Computed values

Within EAM (force field), awaruite (FeNi$_3$) ((111)-plane biaxial strain: +3%) is found to have an average volume per atom of 10.8 Å^3/atom. Experimentally, unstrained FeNi3 (Pm-3m) has a volume of 11.14 Å³/atom (diffraction).